Computed values

We ran DFT-PBE on the (001) surface of monoclinic ZrO2 (P21/c) (5.3 Å film) and found that its EA is 3.14 eV. In the lab, ZrO2 (phase not stated) shows an electron affinity of 2.4 eV.

We ran MACE-MPA-0 (machine-learned potential) on orthorhombic Ir$_{3}$RuO$_{8}$ (Cmmm) and found that its G$_{VRH}$ is 84.76 GPa and its E$_{VRH}$ is 229.0 GPa.

When the (10-10) surface plane of trigonal GaInCu$_{2}$O$_{4}$ (P-3m1) (film 5.4 angstroms in thickness) is calculated with revPBE+D3(BJ), the EA is 4.36 eV.

When Se-site Sb in tetragonal PbLi$_{4}$Se$_{2}$I$_{2}$ (P4/mmm) (Sb doping level: 25%) is calculated with HSE06+D3(BJ), the computed energy of the lowest unoccupied state relative to the highest occupied state is 0.993 eV, the net μ$_{spin}$ per cell is 1 μ_B and the largest single-site spin moment (m$_{max}$) is 0.268 μ_B.

When a neutral F interstitial in WMoO4 (P-6m2) (24-atom cell) is calculated with rev-vdW-DF2, the computed energy of the lowest unoccupied state relative to the highest occupied state is 0.000 eV.

When GaInSb2 (P3m1) is calculated with SevenNet-0+D3(BJ) (machine-learned potential), the G$_{VRH}$ is 12.50 GPa, the E$_{VRH}$ is 34.14 GPa, the C$_{11}$ is 57.27 GPa, the C$_{12}$ is 35.10 GPa, the C$_{13}$ is 32.40 GPa and the C$_{33}$ is 66.89 GPa.

When ilmenite-type TiCoO$_{3}$ is calculated with DFT (LDA) (remark: doubtful: it includes the strain energy of another functional's geometry), the formation energy per atom is -2.46 eV/atom. Experiment gives TiCoO3 (R-3) a formation enthalpy of -2.5027 eV/atom (298 K).

When the (110) surface plane of double perovskite NbYBa$_{2}$O$_{6}$ (film 8.9 angstroms in thickness) is calculated with DFT-r2SCAN, the mean NN distance is 2.153 angstrom, the extent of the slab's atomic coordinates along the surface normal is 8.520 angstrom and the shortest nearest-neighbor distance is 1.837 angstrom.

We ran DFT-PBE on L12 Ni3Fe (Pm-3m) and found that its DOS within ~0.2 eV of E$_{F}$ is 0.755 states/eV per atom, its Fermi velocity averaged over the Fermi surface is 2.883 10⁵ m/s, its spin polarization P close to the Fermi level is -59.61 % and its largest single-site spin moment (m$_{max}$) is 2.839 μ_B. In the lab, it shows an ordered moment of 2.99 μB (Cu3Au type, for Fe, ordered state).

When the (11-20) surface of NaBiSeTe (R3m) (4.4 Å film) is calculated with DFT-HSE06, the computed smallest direct gap is 2.653 eV.

We ran DFT-r2SCAN on Nb-site Ti in trigonal NbTaVC$_{3}$ (P3m1) (on 1 of 4 sublattice sites) (remark: doubtful: the cells may differ in a second way, such as a distortion that only some of them made, so their differences needn't come from the stated change) and found that its DOS within ~0.4 eV of E$_{F}$ is 0.359 states/eV per atom.

When trigonal CoMnS$_{2}$ (P-3m1) is calculated with PET-OMat-S (machine-learned potential), the min. optical phonon freq. at Γ (imag. as negative) is 130.1 cm^-1.

When the (11-20) surface plane of ferroelectric TaLiO$_{3}$ (R3c) (film 10.4 angstroms in thickness) is calculated with DFT-PBEsol, the EA is 3.31 eV.

When monoclinic ordered BaSi$_{1.75}$Ge$_{0.25}$ (C2) is calculated with PET-OMat-S (machine-learned potential), the cell volume per atom is 26.2 Å^3/atom.

When a (110)-oriented film of TaC (approximately 9 Å thick) is calculated with DFT-PBEsol, the lattice parameter a is 3.142 angstrom, the unit-cell parameter b is 4.443 angstrom, the mean NN distance is 2.160 angstrom and the thickness between the outermost atoms is 7.901 angstrom.

We ran DFT-r2SCAN on CsTaTe3(10-10) (P6_3/mmc) (20.7 Å film) and found that its DOS within ~0.2 eV of E$_{F}$ is 0.345 states/eV per atom.

When the (110) surface plane of cubic NaKSe (F-43m) (film 5.2 angstroms in thickness) is calculated with DFT-r2SCAN, the EA is 1.32 eV.

We ran DFT (LDA) on the (11-20) surface plane of trigonal ordered Mg$_{0.5}$Zn$_{0.5}$O (P3m1) (film 9.9 angstroms in thickness) (remark: doubtful: it includes the strain energy of another functional's geometry) and found that its specific surface energy is 1.37 J m⁻².

We ran HSE06@PBE on tetragonal TaGaO$_{4}$ (I4$_{1}$/amd) and found that its computed smallest direct gap is 5.737 eV.

When orthorhombic Ag$_{2}$GeS$_{3}$ (Cmc2$_{1}$) is calculated with SevenNet-l3i5 (machine-learned potential), the cell volume per atom is 23.1 Å^3/atom. In the lab, it shows a volume of 22.06 Å³/atom (diffraction).

When a neutral Sb vacancy in Y4Bi3Sb (Pm-3m) (32-atom cell) is calculated with DFT-r2SCAN, the computed energy of the lowest unoccupied state relative to the highest occupied state is 0.000 eV.

When a neutral Ni-on-Si antisite (next to 2 Co, 2 Ni, 4 Si and 2 Ti) in Ti2CoNi3Si6 (Amm2) (24-atom cell, from the pure elements) is calculated with DFT-r2SCAN (remark: doubtful: it includes the strain energy of another functional's geometry), the formation energy is 1.33 eV.

When a neutral Ga antisite on the Sb site (next to 3 Al and 1 Ga) in trigonal ordered Ga$_{0.5}$Al$_{0.5}$Sb (P3m1) (vs. pure elements, 36 atoms/cell) is calculated with DFT-PBEsol (remark: doubtful), the formation energy is 1.47 eV.

When the (11-20) surface of LaLuO3 (P3m1) (3.8 Å film) is calculated with DFT-HSE06, the IP is 5.51 eV.